DFT results

[HSE12s] ZrNiGeSi (Pmn21): theoretical band gap = 0.00 eV
[DFT (LDA)] GaZnZr₂ (#123), in the unit cell of Zr₂ZnAl: theoretical band gap = 0.00 eV
[HISS] dimolybdenum nitride (#166), under 4 GPa: theoretical band gap = 0.00 eV; vs lab value: Mo2N (phase not stated) at ambient pressure: band gap = 0 eV (a metal, no gap)
[DFT (r2SCAN)] Nb₄Si₄TaTi (#83): theoretical band gap = 0.00 eV
[hybrid DFT (HSE06)] Cd₅Se₈Sn₃ (#166), ε_biax = +3% in the (0001) plane, all other strains zero: theoretical band gap = 0.00 eV
[hybrid DFT (HSE06)] ClCsO₂ (#63): theoretical band gap = 4.16 eV
[hybrid DFT (HSE06)] Mg₂OSc₆ (#225): theoretical band gap = 0.00 eV
[M06-2X] Ba₂S₂Se (#12): theoretical band gap = 4.48 eV
[DFT-PBEsol] hafnium lead carbide (#194): theoretical band gap = 0.00 eV
[hybrid DFT (HSE06)] half-Heusler yttrium platinum antimonide, [111] axis strained uniaxially by -0.75%: theoretical band gap = 0.78 eV; vs lab value: unstrained YPtSb (F-43m): band gap = 0.16 eV (high-temperature resistivity)
[evGW@r²SCAN] wurtzite BP (P63mc), +3% uniaxial strain along [11-20], other dimensions held: theoretical band gap = 1.60 eV; vs lab value: unstrained BP (F-43m): band gap = 2.0 eV (300 K)
[DFT (r2SCAN)] MgCd2HgSe4 (P3m1), on the lattice of MgCd2HgS4: theoretical band gap = 0.97 eV
[hybrid DFT (HSE06)] AuGaTe₂ (#122): theoretical band gap = 0.27 eV
[hybrid DFT (HSE06)] GeNbRh (#216): theoretical band gap = 1.36 eV
[HISS] Al₂Ir₆Zn₃Zr (#71), (100) in-plane biaxial strain of +1.5%: theoretical band gap = 0.00 eV
[DD-RSH-CAM] BiRbSeTe (#160), in the unit cell of RbBiSTe: theoretical band gap = 1.85 eV
[r²SCAN+rVV10+SOC] NaInO2 (P63/mmc): theoretical band gap = 2.58 eV; vs lab value: NaInO2 (R-3m): band gap = 3.9 eV (powder)
[DFT-PBEsol] PdRh₂Ti (#123): theoretical band gap = 0.00 eV
[hybrid DFT (HSE06)] δ′-dititanium nitride, (001) in-plane biaxial strain of +2%: theoretical band gap = 0.00 eV
[r²SCANh+SOC] ordered CsSnBr₀.₅Cl₂.₅ (#8): theoretical band gap = 3.34 eV
[HLE17] Al5N2P2As (R3m), -3% uniaxial strain along [1-100]: theoretical band gap = 0.00 eV
[hybrid DFT (HSE06)] CoPt₂Sn (#123) (remark: not the ground state): theoretical band gap = 0.00 eV
[DD-r²SCANH] Ba₂GaNbO₆ (#225): theoretical band gap = 5.55 eV
[hybrid DFT (HSE06)] CuIn₂PtTi₂ (#187): theoretical band gap = 0.00 eV
[DFT (LDA)] Al₂BaO₉Sr₂Zr (#164), (0001) in-plane biaxial strain of +0.5%: theoretical band gap = 0.00 eV
[SCAN] CGe₃Si₂Sn₂ (#38), [001] axis strained uniaxially by -1.5%: theoretical band gap = 0.00 eV
[LC-ωPBE] Ge₃Si₂Sn (#8), (001) in-plane biaxial strain of -1%: theoretical band gap = 4.92 eV
[HISS] Ba₂H₂Se (#164), under 8 GPa: theoretical band gap = 3.12 eV
[optB88-vdW] Mo₈Pd (#139): theoretical band gap = 0.00 eV
[DFT (r2SCAN)] Sr2YNbO6 (C2/m), on the lattice of Sr2ScNbO6: theoretical band gap = 3.97 eV; vs lab value: unstrained Sr2YNbO6 (P21/c): band gap = 3.9 eV (powder, diffuse reflectance)
[WC] Au₆CdPd (#139), under 4 GPa: theoretical band gap = 0.00 eV
[DFT (r2SCAN)] InAsS (P21/m), +0.8% uniaxial strain along [100]: theoretical band gap = 0.00 eV